## rock-salt silver chloride (Fm-3m, cubic), +1.6% uniaxial strain along [111]
PET-OMAD-S (machine-learned potential) results
atomic volume: 20.2 Å3/atom
lab value: unstrained AgCl (Fm-3m): volume 21.33 Å³/atom (diffraction)

## LiCu2VSe4 (P-42m)
PBEsol results
remark: doubtful
conduction-band effective mass: 2.40 m₀

## ordered VW0.5Mo0.5Si2 (Pmm2, orthorhombic)
PBEsol results
atomic volume: 13.7 Å3/atom

## FeO6Pb2W (Fm-3m, cubic)
PBEsol results
DOS within ~0.2 eV of EF: 0.224 states/eV per atom
spin polarization ratio near the Fermi energy: -99.99 %
largest single-site spin moment (m_max): 3.605 μB

## F4InKRb2 (Pm, monoclinic)
r2SCAN results
conduction-band effective mass: 0.86 m₀

## Cu3C (P6322)
r2SCAN results
enthalpy of formation: 0.58 eV per atom

## Sc2Se4Zr (Cmmm, orthorhombic)
LDA results
remark: doubtful: it includes the strain energy of another functional's geometry
enthalpy of formation: -1.68 eV per atom

## AlBGa2Sb4 (P-42m, tetragonal)
PBEsol results
Voigt–Reuss–Hill shear modulus: 35.85 GPa
VRH-averaged elastic modulus E: 89.99 GPa
c11: 98.12 GPa
c12: 44.05 GPa
c13: 43.69 GPa
c33: 92.13 GPa

## ordered Ta0.5Nb0.5Au (P4/mmm, tetragonal), on the lattice of TaNbPd2
r2SCAN results
DOS within ~0.2 eV of EF: 0.651 states/eV per atom
Drude plasma energy ħω_p averaged over directions: 7.017 eV
intraband plasma energy for polarisation parallel to the basal plane: 7.577 eV
Drude plasma energy ħω_p along the c axis: 5.735 eV
direction-averaged resistivity scaling figure of merit (ρ0λ): 7.168 10⁻¹⁶ Ω m²
basal-plane ρλ: 5.967 10⁻¹⁶ Ω m²

## ordered ZrS0.5Se0.5Te (P3m1, trigonal), +1.6% uniaxial strain along [11-20]
r²SCAN+D3(BJ) results
mean strain normal to the load axis: -0.483 %

## Al2CuPt (Cmme, orthorhombic)
PBEsol results
enthalpy of formation: -0.63 eV per atom

## Sn2S2SeTe (P3m1)
LDA results
DOS within ~0.2 eV of EF: 0.287 states/eV per atom

## CN2Nb3 (Amm2, orthorhombic)
LAK results
DOS within ~0.2 eV of EF: 0.216 states/eV per atom

## InSc2Zn (P4/mmm, tetragonal)
PBEsol results
atomic volume: 19.7 Å3/atom

## BiS6Sb3 (Pm, monoclinic)
SCAN+rVV10 results
enthalpy of formation: -0.30 eV per atom

## Ag2CuW (P4/mmm, tetragonal)
PBEsol results
remark: without LO-TO splitting
highest optical phonon frequency at Γ: 205 1/cm